Sb₂SSeTe (P2₁/m), (010)-oriented surface, 8.1 Å slab by rVV10 => ionization potential 5.02 eV
B$_2$AsSb (R3m), (11-20) face, 8.9 Å thick film by RPBE => ionization potential 4.62 eV
3R-MoSe$_2$, two-dimensional crystal, thickness 1 layer by rev-vdW-DF2 => ionization potential 5.47 eV
CdSiO$_3$ (C2/m), (100) face, 6.7 Å thick film by GGA-PBE => ionization potential 6.97 eV
CdZnSSe (R3m), (11-20) face, 4.1 Å thick film by PBE0@PBE => ionization potential 6.96 eV
NbVO$_5$ (Cm), (010) face, 5.6 Å thick film by RPBE => ionization potential 6.20 eV
B1 RbCl, (001) face, 9.8 Å thick film by DFT-LDA => ionization potential 6.26 eV
GaS (R-3m), two-dimensional crystal, thickness 1 layer by r2SCAN+D3(BJ) => ionization potential 6.48 eV [measured: GaS (P63/mmc): ionisation energy = 6.5 eV (ultraviolet photoemission in ultrahigh vacuum)]